Calculated properties

La2Sn2O7 (space group Fd-3m), Br substituting for O (next to 4 La), 1 in 28 by r²SCAN+D3(BJ)-ATM -> computed widest band gap in the vicinity of the Fermi level 3.061 eV, computed E<sub>LUMO</sub> − E<sub>HOMO</sub> 0.000 eV [expt.: undoped La2Sn2O7 (cubic, Fd-3m): optical gap 3.93 eV (hydrothermal powder, 13 nm crystallites, from absorption edge, UV-vis diffuse reflectance)]
trirutile Ta<sub>2</sub>VO<sub>6</sub> by r²SCAN (remark: not the ground state) -> lattice parameter a 4.779 angstrom, lattice constant c 9.124 angstrom [expt.: a = 4.667, c = 9.129 Å (diffraction)]